Computed values

A freestanding sheet of WTaS4 (isotropic in-plane strain of +3.6%) was studied in GGA-PBE, where its lowest optical phonon at the zone centre (negative if imaginary) equals 106.6 cm⁻¹.

Within DFT-LDA, TaWTiC3 [P3m1] (-0.5% (0001) biaxial strain) is found to have a density of states within about 0.2 eV of the Fermi level of 0.344 states/eV per atom.

α-PbO2-type ZnF2 was studied in GGA-PBEsol, where its shear modulus (Hill average) equals 33.04 GPa, its Young's modulus (Hill average) equals 89.63 GPa, its Poisson's ratio (Hill average) equals 0.356, its longitudinal speed of sound in a polycrystal equals 5.429 km/s, its transverse speed of sound in a polycrystal equals 2.565 km/s and its elastic Debye temperature equals 381.9 K. Experiment gives ZnF2 (P42/mnm) a shear modulus of 39.4 GPa. Experiment gives ZnF2 (rutile, P42/mnm) a Poisson's ratio of 0.341 (298 K, Hill average of single-crystal constants, ultrasonic pulse), a longitudinal speed of sound of 5.737 km/s (298 K, Hill average of single-crystal constants, ultrasonic pulse), a transverse speed of sound of 2.818 km/s (298 K, Hill average of single-crystal constants, ultrasonic pulse) and a Debye temperature of 416.7 K (296 K, from elastic constants, from Hill average sound velocities at room temperature, ultrasonic pulse).

WSO6 [P4mm] was studied in PET-OMat-S (machine-learned potential) (remark: doubtful: it relaxed to a cell whose proportions differ from the given one's by over 8%), where its elastic constant C11 equals 386.0 GPa, its elastic constant C12 equals 145.8 GPa, its elastic constant C13 equals 49.53 GPa, its elastic constant C33 equals 91.20 GPa and its elastic constant C44 equals 41.51 GPa.

FePdLaGe2 [F222] ((001)-plane biaxial strain: -2.4%, cell clamped out of plane) was studied in GGA-PBEsol, where its net magnetic moment equals 0.00 μB per atom.

Within DFT-LDA, TiN is found to have a volume of 9.1 Å³ per atom. As measured, it has a volume of 9.51 Å³/atom (diffraction).

SnGe5 [C2/m] (+1% (001) biaxial strain) was studied in GFN1-xTB (tight binding), where its volume equals 25.7 Å³ per atom.

Within DFT-LDA, BiZr3 [P6_3/mmc] (remark: doubtful: it includes the strain energy of another functional's geometry) is found to have a formation energy of -0.24 eV per atom.